C16H8O3 (P212121) | rVV10 | ΔHf -0.15 eV per atom
21H-carborundum, +3% (0001) biaxial strain | r²SCAN | lowest q = 0 optical phonon frequency ν_opt (minus sign if imaginary) 45.89 1/cm | orientationally averaged electronic relative permittivity εr,∞ 6.761 | direction-averaged n(0) 2.600 | birefringence n∥ − n⊥ relative to the optic axis -0.021 [lab value: unstrained SiC (3C, F-43m): electronic permittivity = 6.52 (index squared extrapolated to zero photon energy, refractive index extrapolation); unstrained SiC (6-layer polytype, P63mc): size of the birefringence = 0.043 (at 589 nm, Thibault's sodium-light value); unstrained SiC (phase not stated): refractive index = 2.65 (visible)]
CoRh3P4S4 (R3) | LC-ωPBE | calculated Eg 6.69 eV
GeSi6C3 (R3m) | GFN1-xTB (tight binding) | N(E) within ~0.2 eV of EF 0.208 states/eV per atom